Calculated properties

* Ca2AuAl7 [P-4m2]: r²SCAN resistivity at 300 K 14.3 μΩ cm
* Ag2Au [I4/mmm]: r²SCAN lowest optical phonon at the zone centre (negative if imaginary) 77.26 cm⁻¹
* rock salt hafnium(III) nitride, (111) in-plane biaxial strain of +2%, no out-of-plane cell relaxation: r²SCAN density of states within about 0.2 eV of the Fermi level 0.306 states/eV per atom, mean Fermi velocity 10.72 10⁵ m/s, Drude plasma energy (mean over directions) 8.992 eV, Drude plasma energy (in the basal plane) 9.014 eV, Drude plasma energy (along c) 8.948 eV, resistivity times mean free path, ρλ (mean over directions) 6.888 10⁻¹⁶ Ω m² [expt.: HfN (Fm-3m): plasma energy = 8.01 eV (film, 295 K, Drude-Lorentz fit to published optical spectra), plasma energy = 8.09 eV (film, 295 K, Drude-Lorentz fit to published optical spectra)]
* LiICl2 [P6_3/mmc]: PBEsol+D3(BJ) hole mass (harmonic mean over directions) 0.775 m_e
* Li2SnS3 [Imm2]: DFT-LDA volume 21.0 Å³ per atom [expt.: Li2SnS3 (C2/c): volume = 18.06 Å³/atom (296 K, diffraction)]
* ZrPtO4 [I4_1md]: HSE calculated smallest direct gap 2.808 eV
* K2InScS4 [P-3m1]: r²SCAN density 3.235 g/cm³, mean distance to the nearest neighbour 2.767 Å, lattice constant a 3.857 Å, lattice constant c 14.60 Å, mean distance from the K site to its 6 nearest neighbours 3.153 Å
* antifluorite dipotassium telluride, +3% [001] uniaxial strain: HSE calculated smallest direct gap 2.900 eV, energy relative to the unstrained cell 2.399 meV/atom, uniaxial stress, positive in tension 0.584 GPa
* Cd2Zn3S4Se [I-4m2]: vdW-DF2 energy of formation -0.83 eV per atom
* AgSc3As2Se2 [P-4m2]: DFT-LDA lowest optical phonon at the zone centre (negative if imaginary) 15.91 cm⁻¹
* SrZn2In [F-43m], on the lattice of SrMg2In: rSCAN (remark: doubtful) mean Fermi velocity 8.437 10⁵ m/s
* lithium zinc arsenide [Cmc2_1]: r²SCAN volume 16.6 Å³ per atom
* FrLi3S2 [P-3m1]: DD-PBE0 calculated smallest direct gap 5.143 eV
* SnPt2S2Se4 [Cm]: r2SCAN+D3(BJ) lowest optical phonon at the zone centre (negative if imaginary) 69.06 cm⁻¹
* HfTiCu4In2 [P4/mmm]: PET-OMat-S (machine-learned potential) lowest optical phonon at the zone centre (negative if imaginary) 54.34 cm⁻¹
* BaHfAs2 [P6_3/mmc]: optB88-vdW (remark: without LO-TO splitting) top optical phonon 196 cm⁻¹
* Ta4Cr [R-3m]: HSE (remark: without LO-TO splitting) top optical phonon 258 cm⁻¹
* MgCdO2 [R-3m], +2.4% biaxial strain in the (0001) plane, other dimensions held: r²SCAN energy relative to the unstrained cell 13.04 meV/atom, mean in-plane stress, positive in tension 7.697 GPa
* W3MoS5Se3 [P3m1], -0.8% [11-20] uniaxial strain: HSE06+D3(BJ) calculated band gap 0.93 eV
* RaAlInTe4 [I222]: HSE calculated smallest direct gap 2.240 eV
* Hf2PtAl3 [Cmmm]: GGA-PBEsol elastic Debye temperature 350.1 K
* InGa6P7 [R3m]: PET-OMAD-S (machine-learned potential) bulk modulus 76 GPa
* stannite copper cadmium germanium selenide, (001) in-plane biaxial strain of -3.6%, no out-of-plane cell relaxation: HSE calculated band gap 1.19 eV [expt.: unstrained Cu2CdGeSe4 (I-42m): band gap = 1.29 eV (300 K)]
* TiTaB2 [Amm2]: SevenNet-l3i5 (machine-learned potential) volume 11.0 Å³ per atom